Calculated properties

With r2SCAN, we obtain for tetragonal EuFe2P2 [I4/mmm] a formation energy from the elements of -0.82 eV/atom.
With NEVPT2, we obtain for rhombohedral Al2V2Re2O15 [R-3m] (ion: Cr3+, site: Al) a Cr³⁺ ⁴T2 band energy of 1.93 eV and a position of the Cr³⁺ ⁴T_1(⁴F) absorption band of 2.92 eV.
With r2SCAN, we obtain for the (001) surface of La2Sc2Ru3H2 [I4/mmm] a specific surface energy of 0.51 J m⁻².
Calculations on InN [F-43m] with r2SCAN+rVV10 yield a cell volume per atom of 15.5 Å^3/atom. In experiments on InN (P63mc), the volume is 15.39 Å³/atom (diffraction).
With PBEsol, we obtain for antimony in iridium at 800°C an activation energy for vacancy–solute exchange of 0.756 eV and a frequency prefactor of 2.22 THz.
Calculations on tetragonal CaOsSi3 [I4mm] with r2SCAN yield a cell volume per atom of 17.4 Å^3/atom.
Calculations on a (20-23)-oriented surface of hexagonal ScCuSn [P63mc] with r2SCAN yield a specific surface energy of 1.47 J m⁻².
With r2SCAN+rVV10, we obtain for delafossite cuprous aluminate [R-3m] a ρ_calc of 5.18 g/cm^3, a decomposition energy ΔEd (compound minus competing phases) of -20 meV per atom and a cohesive energy Ec of 5.72 eV/atom. Experiment gives it a density of 5.06 g/cm³ (delafossite).
Calculations on trigonal Ca2MgH6 [P-3m1] with r2SCAN yield a ρ_calc of 1.97 g/cm^3, a decomposition energy ΔEd (compound minus competing phases) of 42 meV per atom and a cohesive energy Ec of 2.71 eV/atom.
With r2SCAN, we obtain for La2MgGe2 [P4/mbm] a net spin moment of 0.00 μB per atom.
With HSE06 multiphonon and radiative capture coefficients in Shockley-Read-Hall statistics, we obtain for Ba in a 4 nm thick Ga23In13N36 layer a log10(τ_SRH) of -8.53 s.
With r2SCAN with independent particles and HSE06's gap, at long wavelengths, we obtain for tetragonal Rb2CaMgCl6 [I4/m] (gap: HSE06, wavelength: 589, thickness: 500) an independent-particle refractive index in the long-wavelength limit of 1.66 and a Δn(ω→0) in the IPA of 0.003.
With r2SCAN, we obtain for monoclinic lithium stannate (Li2SnO3) [C2/m] a net spin moment of 0.00 μB per atom.
With PBE, we obtain for a (010)-oriented surface of orthorhombic ThGa [Pnma] a specific surface energy of 1.26 J m⁻².
With HSE06, we obtain for SnS2 [Fd-3m] a computed minimum direct band gap of 2.17 eV. Measurements on SnS2 (P-3m1) find a smallest direct gap of 2.88 eV (optical measurement).
Calculations on tetragonal TiVCo2As2 [P-4m2] with r2SCAN yield a net spin moment of 0.17 μB per atom.